Within HSE06, Eu2ThH8 (Immm) is found to have a theoretical lowest direct bandgap of 1.25 eV.
Within HSE06, K3Tl3VBr8 (R-3m) is found to have a theoretical lowest direct bandgap of 3.62 eV and a theoretical E_g (with SOC) of 3.42 eV.
rock-salt SrS (Fm-3m) was studied in GW (G₀W₀@r²SCAN), where its theoretical lowest direct bandgap equals 4.91 eV, its renormalisation factor Z at the valence-band maximum equals 0.78, its quasiparticle weight at the conduction band minimum equals 0.83, its theoretical E_g (with SOC) equals 4.35 eV and its theoretical lowest direct bandgap including spin-orbit interaction equals 4.87 eV. Experiment gives it a smallest direct gap of 4.83 eV (NaCl type, single crystal, 2 K, direct gap at X point) and a band gap of 4.1 eV (298 K).
NbO2F (P-1) was studied in HSE06, where its theoretical lowest direct bandgap equals 2.84 eV and its theoretical E_g (with SOC) equals 2.83 eV. Experiment gives NbO2F (alloy, Pm-3m) a band gap of 3.1 eV (diffuse reflectance) and a band gap of 3.2 eV.